[anisotropic Eliashberg theory in r2SCAN] La1 Mg4 Pd1 (Pmma): r2SCAN superconducting critical temperature from the anisotropic Eliashberg equations with any spin–orbit coupling (SOC) correction applied = 0.6 K
[AMSET without the carriers' screening of phonons (r2SCAN's bands fitted to HSE06's, with spin-orbit coupling)] P2 S6 Sn1 (R3): ratio of POP to total scattering rate for holes in the pristine crystal at T = 900 K = 95 %, AMSET peak σS² along the most favorable axis divided by σS² along the least favorable axis at equal p-type doping and 900 K = 8.0, (S²σ)_max for hole doping along the highest-PF axis (AMSET, T = 900 K) = 10.5 μW/(cm K²), electrical conductivity σ computed with AMSET for 10¹⁹ cm⁻³ hole doping at 900 K = 2 S/cm, AMSET carrier mobility at a p-type doping level of 10¹⁹ cm⁻³ and T = 900 K = 2 cm2/V·s
[DFT-r2SCAN] MgAl2O4 spinel (Fd-3m): high-frequency dielectric constant ε∞ = 2.90, minimum optical vibrational frequency = 266 cm⁻¹, top of the phonon spectrum at Γ with the LO–TO correction applied = 855 cm⁻¹, inverse effective dielectric constant (1/ε∞ − 1/ε_0) = 0.218 [experiment: electronic permittivity = 2.95 (square of refractive index, labelled sodium D line)]
[DFT-r2SCAN] Al2Hf5N3 (R-3m): heat of formation = -1.34 eV per atom
[DFT-r2SCAN] Fe8 Si1 (I4/mmm): heat of formation = -0.07 eV per atom
[DFT-HSE06] Mg3 O4 Zn1 (Pm-3m), temperature: 300: highest principal lattice thermal conductivity at 300 K from the Peierls–Boltzmann equation with the HSE06 hybrid functional = 22.16 W/mK, average isotopically pure lattice thermal conductivity at 300 K (BTE, HSE06) = 22.93 W/mK, 4ph share of the total scattering rate of heat-carrying phonons at 300 K (HSE06 phonon BTE) = 8.1 %, thermal-conductivity-weighted median phonon mean free path at 300 K from HSE06 BTE calculations = 139.7 nm, a-axis lattice thermal conductivity at 300 K (BTE, HSE06) = 22.16 W/mK, b-axis lattice thermal conductivity at 300 K (HSE06, phonon BTE) = 22.16 W/mK
[PBEsol, with HSE06's band energies] Zn4TeSe2S (I-42m): weighted electron mobility μ(m*_DOS/me)^(3/2) = 40 cm2/V·s, c-axis electron mobility (tetragonal, trigonal or hexagonal) = 710 cm2/V·s
[r2SCAN+rVV10] Ca7 O2 Tl3(100) slab (Cmmm): WF = 3.07 eV
[DFT-r2SCAN] MgCu2 (P63/mmc): calculated energy gap = 0.00 eV [experiment: MgCu2 (Fd-3m): band gap = 0 eV (a metal, no gap)]
[DFT-HSE06] As1 Bi1 Mg2 O6 (Cmcm): calculated minimum direct band gap = 4.86 eV, calculated electronic band gap Eg with SOC included = 4.48 eV, ρ = 5.41 g cm⁻³, energy relative to the most stable decomposition products = 7 meV atom⁻¹
[DFT-r2SCAN] Ba2Cu2S3 (C2/m), (20-1) surface: surface energy σ = 0.40 J/m2
[Boltzmann equation in r2SCAN+rVV10] CuZn2GaTe4 (I-42m): proportion of κL due to wave-like phonon tunnelling at 300 K (Boltzmann equation, r2SCAN) = 1.06 %, lattice thermal conductivity anisotropy ratio κ_max/κ_min at 300 K (BTE, r2SCAN) = 1.01, lowest directional κL at 300 K (r2SCAN, phonon BTE) = 13.01 W/mK, r2SCAN Boltzmann-equation mean phonon linewidth relative to frequency at 300 K = 0.99 %, directionally averaged lattice thermal conductivity κL at 300 K from the r2SCAN phonon BTE = 13.08 W/mK
[DFT-HSE06] Al4TiO8 (C2/m): cell volume per atom = 10.1 Å^3/atom
[r2SCAN's bands fitted to HSE06's (with spin-orbit coupling)] LaBi3Te6 (P21/m): Eg of the adopted band structure in HSE06 with spin-orbit interaction = 0.23 eV
[r2SCAN+rVV10] As1 Br6 Hg1 Rb2 (Fm-3m): cell volume per atom = 33.1 Å^3/atom
[r2SCAN+rVV10] Ga2 Ge4 O12 (P-1): ρ = 4.34 g cm⁻³, energy relative to the most stable decomposition products = 178 meV atom⁻¹, cohesive energy (E_coh) = 4.83 eV per atom